DFT results

In4Mg2Ge2AsP7 (Cm) by DFT-HSE06 => volume 24.1 Å³/atom
Y3Te4 (R-3m) by r2SCAN+rVV10 => volume 32.8 Å³/atom
Au3PdMg4 (Im-3m) by DFT-r2SCAN => volume 17.0 Å³/atom
CrMnSi4 (P6222) by DFT-r2SCAN => volume 11.6 Å³/atom
Ti4B4CO (R3m) by DFT-r2SCAN => volume 9.1 Å³/atom
V5SiC2 (I4/mcm) by DFT-r2SCAN => volume 10.6 Å³/atom
LaSrC4 (I41/amd) by DFT-r2SCAN => volume 17.8 Å³/atom
Ge11Si3Se20S8 (P222) by HSEsol => volume 39.6 Å³/atom
HfTiMoC3 (R-3m) by DFT-PBEsol => volume 10.7 Å³/atom
TiTl4O3S (P21/m) by r2SCAN+rVV10 => volume 22.9 Å³/atom
VO5As (P4/n) by r2SCAN+rVV10 => volume 11.4 Å³/atom; vs experiment: VO5As (P21/c): volume 11.92 Å³/atom (298 K, diffraction)
W2TaHfC (P4/mmm) by DFT-PBEsol => volume 15.1 Å³/atom
Ti3Ge (Cmcm) by DFT-r2SCAN => volume 16.0 Å³/atom
RhVTa2 (Fm-3m) by revTPSS => volume 15.3 Å³/atom
Rb16Th8Se25 (P1) by r2SCAN+rVV10 => volume 34.2 Å³/atom
PbBa2Ge2 (P4/mbm) by DFT-r2SCAN => volume 32.5 Å³/atom
V2O5 (Cc) by r2SCAN+U => volume 13.5 Å³/atom; vs experiment: V2O5 (Pmmn): volume 12.91 Å³/atom (diffraction)
BiCu3PdMg (R3m) by DFT-r2SCAN => volume 15.8 Å³/atom
ScCdCuTl2Te4 (R3m) by DFT-r2SCAN => volume 31.3 Å³/atom
TiGeVO6 (P42nm) by r2SCAN+U => volume 9.9 Å³/atom
Ga4Zn2Ba3 (Cmmm) by DFT-r2SCAN => volume 28.8 Å³/atom
Cu3RbSe2 (C2/m) by r2SCAN+rVV10 => volume 20.1 Å³/atom
HfMgS3 (R3c) by DFT-r2SCAN => volume 20.7 Å³/atom
Be5HgI12 (C2) by DFT-r2SCAN => volume 39.1 Å³/atom
Mo2Ta (P-3m1) by DFT-r2SCAN => volume 16.3 Å³/atom
TaTiMgN3 (P63mc) by DFT-r2SCAN => volume 10.0 Å³/atom
W2Al (I4/mmm) by DFT-r2SCAN => volume 15.6 Å³/atom
Ru2B (P63/mmc) by DFT-r2SCAN => volume 11.3 Å³/atom
SnTaS2 (P63/mmc) by r2SCAN+rVV10 => volume 20.7 Å³/atom; vs experiment: volume 20.49 Å³/atom (diffraction)
Nb2ZnTl4O8 (C2/m) by DFT-HSE06 => volume 21.1 Å³/atom
HfTaMn3Co5Sb5 (R3m) by DFT-r2SCAN => volume 17.2 Å³/atom
Cu2B2SeS3 (C2) by DFT-r2SCAN => volume 14.7 Å³/atom